When GaGeO3 (P-31m) is calculated with DD-PBE0, the calculated band gap is 4.85 eV.
We ran GGA-PBEsol on RbGaSbH (#156) and found that its calculated band gap is 0.72 eV.
When Cu2MgSiS3Te (#8) is calculated with optB86b-vdW, the calculated band gap is 1.16 eV.
We ran GGA-PBEsol on LaMn2Ge2N (#65) (biaxial ε∥ = -2%, (001) plane) and found that its longest La bond length in the first coordination shell is 3.417 Å and its strain along the (001) plane normal is 1.502 %.
We ran r²SCAN on TaSi2 (#63) and found that its average volume per atom is 14.9 A^3/atom. Experimentally, TaSi2 (P6422) has a volume of 14.47 Å³/atom (diffraction).
We ran GGA-PBEsol on YHfNi (#129) and found that its softest optical mode frequency at q = 0 (negative if unstable) is 79.99 cm-1.
When CdHf3N4 (#221) is calculated with r²SCAN, the density of electronic states g(E) within roughly 0.2 eV on either side of the Fermi level is 0.155 states/eV per atom, the Voigt–Reuss–Hill shear modulus is 155.2 GPa, the VRH Young's modulus is 387.9 GPa, the elastic tensor component C11 is 506.3 GPa, the elastic tensor component C12 is 134.3 GPa and the elastic tensor component C44 is 137.4 GPa.
We ran BEEF-vdW on SrWF6 (#149) and found that its formation energy per atom is -2.96 eV/atom.
When V2Rh3 (#71) (at 12 gigapascals) is calculated with DFT-LDA, the density of electronic states g(E) within roughly 0.2 eV on either side of the Fermi level is 1.039 states/eV per atom.
We ran BEEF-vdW on La3YO (Pm-3m) and found that its highest Γ-point phonon frequency of the simulation cell is 258.7 cm-1, its excess enthalpy over a mechanical mixture of Pm-3m La4O and Pm-3m Y4O is -29.96 meV/atom, its Voigt-Reuss-Hill Poisson ratio ν_VRH is 0.273, its polycrystalline longitudinal elastic wave velocity vl is 3.808 km/s, its transverse elastic wave velocity in the polycrystal is 2.129 km/s and its Debye temperature from elastic constants is 231.5 K.
We ran GGA-PBEsol on CaAlSi (#129) and found that its elastic tensor component C33 is 99.12 GPa, its elastic tensor component C44 is 38.30 GPa, its polarization-averaged intraband plasma energy is 4.419 eV, its ab-plane unscreened plasma frequency is 4.865 eV, its Drude plasma frequency for light polarized along c is 3.352 eV and its ρ0λ averaged over transport directions is 13.29 10⁻¹⁶ Ω m².
When Ta2W2Mo (#107) (uniaxially strained by +2% along [100]) is calculated with GGA-PBEsol, the density of electronic states g(E) within roughly 0.2 eV on either side of the Fermi level is 0.498 states/eV per atom, the energy relative to the unstrained structure is 6.782 meV/atom and the uniaxial stress σ (positive in tension) is 6.581 GPa.
When Rb2K2Na4Se3S (#107) is calculated with r2SCAN+D4 (remark: doubtful), the hole eff. mass (directional harmonic avg.) is 1.398 mₑ.
We ran TM on Hf2Sn2Se5S3 (#8) and found that its hole eff. mass (directional harmonic avg.) is 0.348 mₑ.
When TiAs (#187) (biaxial ε∥ = -3%, (0001) plane) is calculated with GGA-PBEsol, the magnetization M is 0.33 Bohr magnetons per atom.
We ran GGA-PBEsol on LuMoO4I (#12) and found that its electron band mass is 1.25 mₑ.
We ran GGA-PBEsol on Sr3CaZn2N3Cl3 (#8) and found that its mean clamped-ion dielectric constant is 5.202 and its orientationally averaged refractive index in the long-wavelength limit is 2.281.
When HfWAu8 (Cmmm) is calculated with r²SCAN, the density of electronic states g(E) within roughly 0.2 eV on either side of the Fermi level is 0.466 states/eV per atom.
We ran mBEEF on BaIr2O6 (#162) and found that its average volume per atom is 15.2 A^3/atom.
When VP2 (#12) is calculated with BEEF-vdW, the average volume per atom is 13.7 A^3/atom.
We ran DFT-LDA on RuB2 (#59) and found that its average volume per atom is 8.8 A^3/atom. As measured, it has a volume of 8.97 Å³/atom (diffraction).
When Al5Sb3O3 (Pmm2) is calculated with HSE (remark: without LO-TO splitting), the maximum zone-center phonon frequency (no LO-TO splitting) is 1087 cm-1.
When Ir4As4Se3S (#146) is calculated with r²SCAN, the electron band mass is 0.75 mₑ.
We ran DD-RSH-CAM on ScBi2SbS6 (#1) and found that its calculated band gap is 2.45 eV.
We ran GGA-PBEsol on PbFCl-type LaSeF (#129) and found that its elastic tensor component C13 is 69.80 GPa, its elastic tensor component C33 is 121.0 GPa, its elastic tensor component C44 is 45.23 GPa, its Voigt-Reuss-Hill Poisson ratio ν_VRH is 0.298, its polycrystalline longitudinal elastic wave velocity vl is 4.736 km/s and its transverse elastic wave velocity in the polycrystal is 2.539 km/s.
When Sr4SbAs (Cmcm) is calculated with MACE-MPA-0 (machine-learned potential), the formation energy per atom is -0.83 eV/atom.
We ran HSE on KBeSb (#187) and found that its elastic tensor component C13 is 5.48 GPa, its elastic tensor component C33 is 48.72 GPa, its elastic tensor component C44 is 12.95 GPa, its Voigt-Reuss-Hill Poisson ratio ν_VRH is 0.208, its polycrystalline longitudinal elastic wave velocity vl is 4.399 km/s and its transverse elastic wave velocity in the polycrystal is 2.671 km/s.
We ran PET-MAD-S 1.6 (machine-learned potential) on Ti2In (#63) (remark: without LO-TO splitting) and found that its maximum zone-center phonon frequency (no LO-TO splitting) is 254 cm-1.
We ran GGA-PBEsol on GaBP2 (#156) and found that its bulk elastic modulus is 112 GPa.
When Fr2ZnF5 (#123) (uniaxially strained by +1% along [110]) is calculated with HSE, the calculated band gap is 0.00 eV.
We ran HSE06+D3(BJ) on PtSSe (#156) (at 6 gigapascals) and found that its density of electronic states g(E) within roughly 0.4 eV on either side of the Fermi level is 0.135 states/eV per atom.
We ran HSE on RbLi2SbBr6 (#148) (biaxial ε∥ = +0.8%, (0001) plane) and found that its calculated minimum direct energy gap is 3.719 eV, its energy relative to the unstrained structure is 0.434 meV/atom and its average in-plane stress (tensile positive) is 0.244 GPa.